Simulation summary

crystal	space group	case	theory	remark	result	experiment
Ag2SiSeS2	Cmc21	-	r2SCAN+rVV10	-	volume 22 Å³ per atom	-
Fe₂CoLi₃O₆	C2/m	-	r2SCAN	-	calculated band gap 1.1 eV	-
(100) Nb₂P₄O₁₅ surface	P2₁	-	r2SCAN	perhaps lowered by a distortion	surface energy 0.8 J/m²	-
Ta3C	R-3m	dilute Sn solute	r2SCAN	-	heat of solution of Sn on C's site 7.12 eV; heat of solution of Sn on C's site at saturation 7.99 eV; change of volume by one atom of Sn on C's site 20.0 Å³	-
wurtzite-derived Zn₂PN₃	-	-	DD-RSH-CAM with spin-orbit coupling	-	calculated excess of the least direct gap over the band gap by DD-RSH-CAM 0.87 eV	-
CaCs₂F₄	I4/mmm	-	r2SCAN+rVV10	-	volume 21 Å³ per atom	-
AgGaTe2	I-42d	-	HSE06	-	calculated least direct gap 1.23 eV; calculated band gap with spin-orbit coupling 1.01 eV	band gap = 1.32 eV (chalcopyrite, direct), band gap = 1.32 eV (chalcopyrite, 300 K)
Cr₂AlBa₂F₁₁	P3₂	-	r2SCAN+U	-	largest atomic moment 3.07 μB; magnetisation 0.00 T; lead of parallel spins over the best other order -8 meV per magnetic atom	-
As₂Te	P-3m1	-	r2SCAN+D4	-	elongation of the equilibrium shape 1; flatness of the equilibrium shape 1.59; share of the equilibrium shape on its main form of face 50 %; mean surface energy of the equilibrium shape 0.26 J/m²; formation energy of a 5 nm particle 0.109 eV per atom; sphericity of the equilibrium shape 0.86	-
Mn2NbS6	R-3	-	r2SCAN+rVV10	-	exfoliation energy 20.7 meV/Å²; exfoliation energy without the dispersion term 3.65 meV/Å²	-
rock-salt CaTe	Fm-3m	-	HSE06	-	calculated least direct gap 3.54 eV; calculated band gap with spin-orbit coupling 2.03 eV; density 4.28 g/cm³; energy above competing phases -953 meV/atom	optical gap = 4.1 eV, density = 4.33 g/cm³ (B1)
(100) PtSrSi₂ surface	Cmcm	-	r2SCAN+rVV10	-	surface energy 1.2 J/m²	-
Cu₄Te₃S	Pmn2₁	-	HSE06	-	net moment 0.0 μB per atom	-
Sr2Al2O5	Ima2	Sn on Al's site	the study of a defect (r2SCAN, against HSE06's band edges)	-	defect's formation energy in mid-gap, under the growth that favours it -0.15 eV	-
fergusonite gadolinium niobate	-	-	r2SCAN+rVV10	-	shear modulus 64 GPa; Young's modulus 168 GPa	-
Bi₈Cu₃Nd₄	P-4m2	-	r2SCAN+rVV10	-	elongation of the equilibrium shape 1; flatness of the equilibrium shape 1.09; share of the equilibrium shape on its main form of face 40 %; mean surface energy of the equilibrium shape 0.87 J/m²; formation energy of a 5 nm particle -0.447 eV per atom; sphericity of the equilibrium shape 0.95	-
IrNi₃Zr₄	Pmm2	-	r2SCAN	-	bulk modulus 156 GPa	-
OsNb₁₅B₁₆	Cmm2	-	r2SCAN	-	shear modulus 197 GPa; Young's modulus 476 GPa	-
AlInP₂	I-42d	-	HSE06	-	calculated band gap 2.4 eV	In0.5Al0.5P (zincblende random alloy, F-43m): smallest direct gap = 2.6 eV (film, low-temperature optical absorption)
(111) Zn₁₅CdSi₈O₄₀ surface	P1	-	r2SCAN	may be polar	surface energy 1.0 J/m²	-
Fe₂ThGe₂	I4/mmm	-	r2SCAN	-	energy of formation -0.4 eV per atom	-
Cu₄MgSc₃	R-3m	slab: large	RPBE	-	adsorption energy of F by RPBE -2.621 eV	-
Sr4Zr3O10	Pbca	-	r2SCAN	-	energy of formation -3.5 eV per atom	-
MoV₃O₆	R3	Vac_Mo⁰, Mo-rich limit	r2SCAN+U	-	defect formation energy 2.3 eV	-